DFT results

| compound | symmetry | system | method | remark | volume [Å³ per atom] | experimental value |
|---|---|---|---|---|---|---|
| TaPt6Ga | P4/mmm | - | TM | - | 15.1 | - |
| ordered Ta0.5Nb0.5Zn3 | P4/mmm | - | r2SCAN+rVV10 | - | 14.6 | - |
| CsAlAsH | P3m1 | +0.8% biaxial strain in the (0001) plane | TM | - | 24.3 | - |
| Zr2WSi2 | P4/mbm | - | vdW-DF | - | 17.7 | - |
| B2AsBi | R3m | - | r2SCAN meta-GGA | - | 17.1 | - |
| BaCu3O4 | Pm-3n | - | r2SCAN meta-GGA | - | 12.6 | BaCu3O4 (Cmmm): volume = 14.97 Å³/atom (diffraction) |
| Mg3Cu4Al | I4/mmm | - | r2SCAN+SOC | - | 14.5 | - |
| C4H10Se | P2_1 | at 4 GPa | HSE06+D3(BJ) | - | 7.4 | - |
| Sc4ZrN5 | I4/m | -1% biaxial strain in the (100) plane | r2SCAN meta-GGA | - | 11.3 | - |
| TiMo5Ge2 | P-4m2 | at 12 GPa | DFT (PBEsol) | - | 14.1 | - |
| rutile VO2 | P4_2/mnm | -0.75% uniaxial strain along [110] | r2SCAN meta-GGA | - | 9.7 | unstrained VO2 (P42/mnm): volume = 9.77 Å³/atom (diffraction) |
| La3Au2 | R-3c | - | DFT (PBEsol) | - | 28.6 | - |
| Y3PdZn2 | P4/mmm | - | DFT (PBEsol) | - | 21.4 | - |
| NiAuPd3Al | P-6m2 | - | PET-OMat-S (machine-learned potential) | - | 15.0 | - |
| ordered Ga0.5Al0.5P | P3m1 | - | SevenNet-l3i5 (machine-learned potential) | - | 20.8 | - |
| YHfZr6Cu4 | I4mm | - | DFT (PBEsol) | - | 19.1 | - |
| Ni2SnSb | P-6m2 | +0.75% biaxial strain in the (11-20) plane | DFT (PBEsol) | - | 16.8 | - |
| In4AlP3Sb2 | Imm2 | at 8 GPa | PET-MAD-S 1.6 (machine-learned potential) | - | 25.1 | - |
| ReO3-type WO3 | - | - | DFT (PBEsol) | - | 13.7 | WO3 (P21/c): volume = 13.24 Å³/atom (diffraction) |
| Cu2MgCl4 | Aem2 | at 1.5 GPa | PET-MAD-S 1.6 (machine-learned potential) | - | 21.0 | - |
| TiW8 | I4/mmm | - | r2SCAN meta-GGA | - | 15.9 | - |
| Li2NaTaSe2S2 | Fmm2 | - | DFT (PBEsol) | - | 24.3 | - |
| MnPt2Al | Cmmm | +3% biaxial strain in the (010) plane | DFT (PBEsol) | not the ground state | 14.5 | - |
| In2GaP2As | Immm | at 10 GPa | DFT (PBEsol) | - | 17.9 | - |